Simulation summary

Within GFN1-xTB (tight binding), AlB7N8 in No. 44 (remark: doubtful: it relaxed to a cell whose proportions differ from the given one's by over 8%) is found to have a calculated VBM–CBM gap of 0.1 eV. SrPbZn2O2S2 in No. 156 (-2.4% uniaxial strain along [11-20]) was studied in r2SCAN+rVV10, where its lattice parameter along the a axis equals 3.856 angstrom, its unit-cell parameter c equals 11.95 angstrom, its D_calc equals 5.721 g/cm3, its mean distance to the closest neighbouring atom equals 2.141 angstrom, its shortest O–X distance (X in the first shell) equals 1.903 angstrom and its maximum distance from O to its first-shell neighbors equals 1.920 angstrom. Within r²SCAN, Sc5Bi4Se in No. 71 is found to have a D_calc of 7.319 g/cm3, a mean distance to the closest neighbouring atom of 2.923 angstrom, a lattice parameter along the a axis of 4.160 angstrom, a b-axis lattice constant of 5.932 angstrom, a unit-cell parameter c of 20.96 angstrom and a mean bond length between the Bi site and its 6 nearest neighbours of 2.979 angstrom. MgGaB4 in No. 191 was studied in HSE12, where its calculated VBM–CBM gap equals 0.0 eV. Sn6PdSe2 in P-62m was studied in N12, where its E_f equals -0.2 eV per atom. LiCu2F4 in No. 227 (on the lattice of LiAg2F4) was studied in WC, where its magnetization M equals 0.1 Bohr magnetons per atom. Within HSE06+D3, C4H8N2O2Se in P-1 (+1% biaxial strain in the (010) plane) is found to have a lattice parameter along the a axis of 5.956 angstrom, a b-axis lattice constant of 7.097 angstrom, a unit-cell parameter c of 8.749 angstrom, a D_calc of 1.907 g/cm3, a mean distance to the closest neighbouring atom of 1.168 angstrom and a shortest Se–X distance (X in the first shell) of 1.891 angstrom. Within mTASK, Gd3Al5O12 in No. 230 (on the lattice of Gd3Ga5O12) is found to have a largest local magnetic moment (spin contribution) of 6.776 μ_B. Within r²SCAN, VSi in P213 is found to have a D_calc of 5.020 g/cm3, a mean distance to the closest neighbouring atom of 2.377 angstrom, a lattice parameter along the a axis of 4.711 angstrom and a mean bond length between the Si site and its 13 nearest neighbours of 2.704 angstrom. TiCo4Cu in No. 216 was studied in GGA-PBEsol, where its softest optical mode frequency at q = 0 (negative if unstable) equals 122.1 cm^-1. Within r²SCAN, WMoRu5Ag in Amm2 (remark: doubtful: the average over energy may be far from the value at the Fermi level itself, and can even change the other way) is found to have an electronic DOS in a window of about ±0.2 eV centered on the Fermi energy of 0.744 states/eV per atom. AlVNb2O8 in No. 8 (spins alternating (010) planes) was studied in HSE06, where its calculated VBM–CBM gap equals 2.7 eV. NaLi2MoO4 in I-42m (on the lattice of NaLi2CrO4) was studied in GGA-PBEsol, where its magnetization M equals 0.1 Bohr magnetons per atom. Within LDA, CaPbMo2O8 in No. 82 is found to have a CBM effective mass of 1.97 m₀. V2FeIr3 in Cmmm was studied in r²SCAN (remark: doubtful), where its longitudinal wave speed cL in a polycrystal equals 5.485 km/s, its vt (polycrystal) equals 3.088 km/s and its Debye characteristic temperature from elastic data equals 429.5 K. SrSbO3 in No. 12 was studied in GGA-PBEsol, where its mean bond length between the Sr site and its 12 nearest neighbours equals 2.955 angstrom. Ag2MnF6 in C2/m was studied in SOGGA11-X, where its magnetization M equals 0.3 Bohr magnetons per atom. Ni6CuAgGa4 in No. 139 was studied in HSE06, where its E_f equals -0.3 eV per atom. Experimentally, unstrained VCoSi (Pnma) has a volume of 12.23 Å³/atom (293 K, diffraction). Within MACE-MPA-0 (machine-learned potential), VCoSi in No. 62 (+3% biaxial strain in the (010) plane) is found to have a cell volume per atom of 12 A^3/atom. Co5Pd in No. 164 was studied in HISS, where its magnetization M equals 1.7 Bohr magnetons per atom. Within r²SCAN, CoPt4Zn in P4/mmm is found to have a magnetization M of 0.5 Bohr magnetons per atom. GeS2 in No. 205 was studied in r²SCAN (remark: doubtful: it includes the strain energy of another functional's geometry), where its relative total energy (P3121 phase taken as zero) equals 378.3 meV per atom. Within GGA-PBEsol, ZrTiSn2Se2 in No. 99 (at 4 GPa) is found to have a cell volume per atom of 20 A^3/atom. Mg2PbZn2Te5 in No. 160 was studied in HSE06, where its calculated VBM–CBM gap equals 1.6 eV.